PET-OMat-S (machine-learned potential) predicts that a P$_\text{S}$ center (site 2 of 4) in monoclinic ordered ZnS$_{0.8}$Te$_{0.2}$ (Cm) (1 in 12) has a substitution energy of 1.62 eV.
r²SCAN gives rhombohedral GaBSb$_{2}$ (11$\bar{2}$0) (R3m) (4.0 Å film) a calculated band gap of 1.13 eV.
PET-OMat-S (machine-learned potential) predicts that a V$_\text{Nb}$ (q = 0) center (next to 12 Co and 4 Nb) in tetragonal TiNb$_{3}$Co$_{8}$ (P$\bar{4}$m2) (24-atom cell, from the pure elements) has a formation energy of 2.34 eV.
revPBE predicts that hexagonal Li$_{2}$AuP (P6$_{3}$/mmc) has a density of states within about 0.4 eV of the Fermi level of 0.069 states/eV per atom.
PET-OMat-S (machine-learned potential) gives a V$_\text{S}$ (q = 0) center (site 3 of 3) in orthorhombic Pb$_{4}$SnS$_{5}$ (Immm) (30-atom cell, from the pure elements) a formation energy of 2.12 eV.
PBEsol gives rhombohedral ordered Mg$_{0.5}$Zn$_{0.5}$O (11$\bar{2}$0) (R$\bar{3}$m) (6.1 Å film) an ionization potential of 4.80 eV.
HSE06@PBE gives antiperovskite Na$_{3}$OBr a calculated band gap of 3.49 eV.
PBEsol predicts that a Co$_\text{Ga}$ center in tetragonal Ag$_{2}$GaAlS$_{4}$ (I$\bar{4}$) (1 in 5) has a lattice constant a of 5.624 Å, a lattice constant c of 10.45 Å, a mean distance from the doped site to its 4 nearest neighbours of 2.209 Å and a change in volume per atom of -0.787 %.
PBE gives the (110) surface plane of monteponite (CdO) (8.5 Å film) a surface energy of 1.16 J/m2. As measured, CdO (Fm-3m) has a mean surface energy of 0.5 J/m² (rough surface enthalpy from heat of dissolution of powder, heat of solution calorimetry).
WC gives rock-salt PbSe (Fm-3m) a volume of 29.0 Å³/atom. Experimentally, PbSe (Fm-3m) has a volume of 28.45 Å³/atom (120 K, diffraction).
PBE predicts that the (100) surface of CsNa2BO3 (Pmmn) (11.7 Å film) has an ionization potential of 3.98 eV.
PBEsol predicts that a V$_\text{Mg}$ (q = 0) center in wurtzite MgO (48-atom cell) has a net spin moment of the cell of 2 μB and a largest spin moment on one atom of 0.386 μB.
PBEsol gives a V$_\text{Ni}$ (q = 0) center in cubic NiSe$_{2}$ (Pa$\bar{3}$) (24-atom cell, Ni-rich) a formation energy of 1.08 eV.
r²SCAN predicts that hexagonal LuAl$_{3}$ (P6$_{3}$/mmc) has a formation energy of -0.43 eV/atom.
PW91 gives the (100) surface of CuGaS2 (Pmn21) (7.5 Å film) an ionization potential of 5.43 eV.
PBEsol predicts that monoclinic CoFe (010) (P2$_{1}$/m) (11.8 Å film) has a mean distance to the nearest neighbour of 2.383 Å, a distance between the film's outermost nuclei of 9.922 Å and a shortest distance between two atoms of 2.351 Å.
LDA predicts that trigonal MgCd$_{2}$PAs (11$\bar{2}$0) (P3m1) (8.4 Å film) has an ionization potential of 4.67 eV.
optB88-vdW gives trigonal TaNb$_{2}$C$_{3}$ (P$\bar{3}$m1) a density of states within about 0.4 eV of the Fermi level of 0.352 states/eV per atom.
r²SCAN gives a nanosheet of InGaSeS (remark: doubtful) an electron affinity of 4.24 eV.
PBEsol predicts that an Ag$_\text{Hf}$ (q = 0) center in tetragonal AgHf$_{2}$Sb$_{3}$ (P$\bar{4}$m2) (24-atom cell) has a mean outward shift of the defect site's first shell of neighbours of 0.017 Å and a largest shift of a host atom of 0.181 Å.
HSE06 gives monoclinic Al$_{2}$B$_{3}$N$_{4}$P (Cm) (remark: doubtful) a calculated widest gap near the Fermi level of 1.055 eV.
PBE predicts that the (010) surface of GeSi5 (Imm2) (17.4 Å film, hydrogen-capped) has an ionization potential of 4.54 eV.
PET-OMat-S (machine-learned potential) gives trigonal Cd$_{6}$Se$_{2}$STe$_{3}$ (P31m) a volume of 32.4 Å³/atom.
PBE predicts that orthorhombic SbGa$_{2}$P$_{2}$As (Imm2) has a lattice constant a of 3.919 Å, a lattice constant b of 14.11 Å, a lattice constant c of 5.169 Å, a density of 4.626 g/cm³, a mean distance to the nearest neighbour of 2.471 Å and a shortest distance between two atoms of 2.361 Å.
HSE06 predicts that Sc4In2AlN7 (R3m) has a calculated widest gap near the Fermi level of 2.115 eV and a calculated gap between filled and empty levels of 2.115 eV.
PBEsol gives orthorhombic SnSi$_{2}$Ge$_{3}$ (Imm2) a lattice constant a of 4.051 Å, a lattice constant b of 12.14 Å, a lattice constant c of 5.734 Å, a density of 4.625 g/cm³, a mean distance to the nearest neighbour of 2.435 Å and a shortest distance between two atoms other than H of 2.401 Å.
LDA gives AgCu2Sn (P-6m2) a volume of 16.9 Å³/atom.
PBE predicts that monoclinic Zn$_{2}$Al$_{5}$ (100) (C2/m) (14.1 Å film) has a surface energy of 0.74 J/m2.
PBE+D3(BJ) predicts that a sheet of Hf2TiSnS8 (Cm) (1 layer) has an ionization potential of 6.31 eV.
PBE gives tetragonal PdSi (001) (P4/nmm) (5.0 Å film) a surface energy of 0.98 J/m2.
r²SCAN predicts that an Y$_\text{Ba}$ center in cubic BaF$_{2}$ (1 in 8) (remark: doubtful) has a net spin moment of the cell of 0.111 μB and a largest spin moment on one atom of 0.002 μB.
PET-OMat-S (machine-learned potential) predicts that monoclinic V$_{2}$W$_{3}$ (C2/m) (remark: without LO-TO splitting) has a highest zone-center phonon of 269 cm-1.